* MgSb2(PO4)2(OH)2(001) slab in #1: r2SCAN (remark: perhaps lowered by a distortion) surface energy 0.74 J/m²
* Mg11Cd4SnTe16(110) slab in #121: r2SCAN surface energy 0.28 J/m²
* ZrO2 in #180, spin-restricted: r2SCAN calculated least direct gap 5.15 eV [experiment: ZrO2 (monoclinic, P21/c): smallest direct gap = 5.3 eV (electron energy loss spectroscopy)]
* LaCuSn(11-24) slab in #194: r2SCAN surface energy 1.03 J/m²
* HfMoSi(210) slab in #62: r2SCAN (remark: on (210), next to Hf and Mo) energy of NH3's fragments side by side in r2SCAN -2.45 eV
* Sc4Sn3 in I-43d: PBEsol volume 23.1 Å³ per atom
* PtGe2 in Fm-3m, (110) surface: r2SCAN surface energy 0.78 J/m²
* MgZr3N in #31: r2SCAN elongation of the equilibrium shape 1.02, flatness of the equilibrium shape 1.149, share of the equilibrium shape on its main form of face 36 %, mean surface energy of the equilibrium shape 1.55 J/m², formation energy of a 5 nm particle -0.453 eV per atom, sphericity of the equilibrium shape 0.94
* KMg2Cd2As3 in #166: r2SCAN shear modulus 26 GPa, Young's modulus 63 GPa
* Fe11O12 in #2: r²SCAN+U+rVV10 calculated band gap 1.33 eV
* orthorhombic ZnSnN2 in #33: HSE06+D3 calculated least direct gap 1.50 eV, calculated band gap with spin-orbit coupling 1.50 eV, density 6.72 g/cm³, energy above competing phases -49 meV/atom
* Cd4SeS3(100) slab in #215: r2SCAN surface energy 0.57 J/m²